PET-OMat-S (machine-learned potential) predicts that cubic Mo₃Pb [Pm3̄n, cubic] has an incompressibility of 189 GPa.

HSE06 predicts that CsCl-type CoSi [Pm-3m] (+4.5% shear strain between [001] and [110]) (remark: without LO-TO splitting) has a top zone-centre optical mode of 328 cm^-1. In the lab, unstrained CoSi (B20 cubic, P213) shows a highest zone-centre phonon of 423.4 cm⁻¹ (single crystal, 40 K, inelastic neutron scattering).

r²SCAN predicts that Ti2Ru [P4/mmm] has a N(E) within ~0.2 eV of EF of 0.832 states/eV per atom, a Drude plasma energy ħω_p averaged over directions of 4.023 eV, an unscreened plasma energy in the basal plane of 4.382 eV, a Drude ħω_p (c-axis component) of 3.185 eV, a direction-averaged ρλ of 11.33 10⁻¹⁶ Ω m² and a resistivity–mean free path product in the basal plane of 9.757 10⁻¹⁶ Ω m².

r2SCAN+SOC gives LuSc3S4F4 [I4mm] (+0.75% biaxial strain in the (110) plane) a calculated band gap of 1.12 eV.

r²SCAN predicts that tetragonal Y₂IrSi₂ [P4/mbm, tetragonal] has a formation enthalpy of -1.03 eV atom⁻¹.

MACE-MPA-0 (machine-learned potential) predicts that rhombohedral Cd₂Mg₅Te₇ [R3m, rhombohedral] has a lowest optical phonon frequency at Γ (imaginary shown as negative) of 16.68 cm^-1.

r²SCAN predicts that tetragonal HfZnAl₂ [I4/mmm, tetragonal] (on the lattice of TaZnAl2) has a N(E) within ~0.2 eV of EF of 0.576 states/eV per atom, an avg. Fermi velocity vF of 5.306 10⁵ m/s, a Drude plasma energy ħω_p averaged over directions of 5.760 eV, an unscreened plasma energy in the basal plane of 5.744 eV, a Drude ħω_p (c-axis component) of 5.792 eV and a direction-averaged ρλ of 9.472 10⁻¹⁶ Ω m².

r²SCAN gives monoclinic Cu₂ZnSnSeTe₃ [Cm, monoclinic] (+3% biaxial strain in the (001) plane, other dimensions held) a mean NN distance of 2.566 Å, a d_min(Se–first shell) of 2.483 Å and a maximum distance from Se to its first-shell neighbors of 2.668 Å.

PBEsol predicts that orthorhombic Ta₂ZrSi₆ [C222, orthorhombic] has a resistivity ρ at 300 K of 15.2 μΩ-cm.

r2SCAN+SOC gives monoclinic ordered Pd₅Zn₀.₅Hg₀.₅ [C2/m, monoclinic] (remark: doubtful: it includes the strain energy of another functional's geometry) a formation enthalpy of -0.18 eV atom⁻¹.

HSE06 gives orthorhombic Zr₄RuCu [Cmmm, orthorhombic] a N(E) within ~0.2 eV of EF of 0.505 states/eV per atom, a Voigt–Reuss–Hill shear modulus of 60.35 GPa, an isotropic Young's modulus in the Voigt–Reuss–Hill (VRH) scheme of 157.2 GPa, a Voigt-Reuss-Hill Poisson ratio ν_VRH of 0.303, a vL (polycrystal) of 5.276 km/s and a speed of sound (shear waves, polycrystal) of 2.805 km/s.

r²SCAN gives rhombohedral Sc₂SbTe [R3̄m, rhombohedral] (on the lattice of Sc2SbSe) a resistivity–mean free path product in the basal plane of 14.92 10⁻¹⁶ Ω m² and a ρλ along the c-axis of 15.68 10⁻¹⁶ Ω m².

PBEsol gives hexagonal Pd₂CuZn₆ [P6̄2m, hexagonal] a N(E) within ~0.2 eV of EF of 0.254 states/eV per atom.

r²SCAN predicts that trigonal Li₂Nb₂Se₃S [P3m1, trigonal] (-1.5% uniaxial strain along [11-20]) has a lowest optical phonon frequency at Γ (imaginary shown as negative) of 47.68 cm^-1.

r²SCAN predicts that zinc-blende GaN [F-43m] (+3% shear strain between [110] and [001]) (remark: without LO-TO splitting) has a top zone-centre optical mode of 556 cm^-1. In the lab, unstrained GaN (F-43m) shows a highest zone-centre phonon of 552 cm⁻¹.

PBEsol gives trigonal Fe₂Si [P3̄m1, trigonal] (+2.25% shear strain between [0001] and [11-20]) a lowest optical phonon frequency at Γ (imaginary shown as negative) of 220.5 cm^-1.

PBEsol predicts that cubic Nb₃Ru [Fm3̄m, cubic] (at 10 GPa) has a N(E) within ~0.2 eV of EF of 0.515 states/eV per atom and an avg. Fermi velocity vF of 5.797 10⁵ m/s.

HISS predicts that tetragonal KH₄WNS₄ [I4̄, tetragonal] has a calculated band gap of 3.25 eV.

PBEsol gives NaClF6 [R-3] a hole effective mass (harmonic mean over directions) of 1.555 m_0, an elastic constant C11 of 7.95 GPa, an elastic constant C12 of 8.91 GPa, an elastic constant C13 of 14.30 GPa and an elastic constant C33 of 47.50 GPa.

HSE06 gives In4AlSb5 [I-4m2] a calculated band gap of 0.63 eV.

PET-OMAD-S (machine-learned potential) predicts that rock-salt SnSe [Fm-3m] (+2.4% uniaxial strain along [110]) has an elastic strain energy of 1.728 meV per atom and a stress along the uniaxial loading direction (positive for tension) of 0.890 GPa.

PBEsol predicts that trigonal GePb₂ [P3m1, trigonal] has a formation enthalpy of 0.33 eV atom⁻¹.

SevenNet-l3i5 (machine-learned potential) predicts that cubic TaRuNiZn [F4̄3m, cubic] has a volume per atom of 14.3 Å^3/atom.

r²SCAN gives Sc2Ga2AlN5 [R3m] a hole effective mass (harmonic mean over directions) of 0.685 m_0.